Calculated properties

Measurements on unstrained SiC (R3m) find a volume of 10.34 Å³/atom (diffraction).
Q: What does HSE06 give for 87R-carborundum (+1.5% uniaxial deformation along [1-100])?
A: The V/N is 10 Å3/atom.

Task: estimate the PBEsol result for Ag$_{3}$NbSeTe$_{3}$ in R3m (Cm ordered phase, 50% dissimilar pairs).
Answer: V/N 30 Å3/atom

Task: estimate the r2SCAN result for ZrV2O6 in Cm (spins parallel).
Answer: V/N 11 Å3/atom

Task: estimate the r2SCAN result for ordered Hf$_{0.5}$Ti$_{1.5}$P in I4mm.
Answer: V/N 15 Å3/atom

Task: estimate the MS-PBEl result for Fe$_{2}$MnPd in Fm-3m.
Answer: V/N 13 Å3/atom

Task: estimate the PBEsol result for Be2Zn2STe3 in Pmm2 (at 1 GPa).
Answer: V/N 22 Å3/atom

Q: What does PBEsol give for Sr$_{2}$RhFeGe$_{2}$ in P-4m2?
A: The V/N is 22 Å3/atom.

Q: What does TM give for GaAl4N2P3 in I-4m2?
A: The V/N is 16 Å3/atom.

Task: estimate the vdW-DF2 result for Ag2SnTiTe4 in Fmm2.
Answer: V/N 37 Å3/atom

As measured, Bi2S3 (Pnma) has a volume of 25.35 Å³/atom (diffraction).
Task: estimate the HSE06 result for bismuth sulphide in R-3c.
Answer: V/N 28 Å3/atom

Q: What does r2SCAN give for W$_{2}$Si$_{3}$C$_{5}$ in Imm2 (+3% uniaxial deformation along [010]) (remark: doubtful: the cells may differ in a second way, such as a distortion that only some of them made, so their differences needn't come from the stated change)?
A: The V/N is 11 Å3/atom.

When unstrained FeNi (P4/mmm) is measured, the volume is 11.49 Å³/atom (diffraction).
Q: What does PET-OMat-S (machine-learned potential) give for L10 FeNi in P4/mmm (-1.2% uniaxial deformation along [001])?
A: The V/N is 11 Å3/atom.

Task: estimate the r2SCAN+D3(BJ) result for C$_{2}$H$_{6}$Cd in P2$_{1}$/c.
Answer: V/N 10 Å3/atom

In the lab, unstrained InBr (Cmcm) shows a volume of 32.67 Å³/atom (diffraction).
Q: What does PET-OMAD-S+D3(BJ) (machine-learned potential) give for indium monobromide in Cmcm ((010) biaxial strain, ε = -4.5%)?
A: The V/N is 27 Å3/atom.

Task: estimate the r2SCAN+D3(BJ) result for C$_{2}$H$_{6}$Cu in P2$_{1}$/c.
Answer: V/N 8 Å3/atom

Task: estimate the PBEsol result for ZnGa$_{2}$Po$_{4}$ in Fmm2.
Answer: V/N 32 Å3/atom